crystal & space group & theory & result & lab value \\
\hline
Rb4ZnSb2 & R-3m & r2SCAN meta-GGA & electron effective mass 0.26 electron masses & - \\
La4Se3O4 & Amm2 & r2SCAN+D3(BJ)-ATM & volume 21.0 Å³ per atom & volume 21.19 Å³/atom (diffraction) \\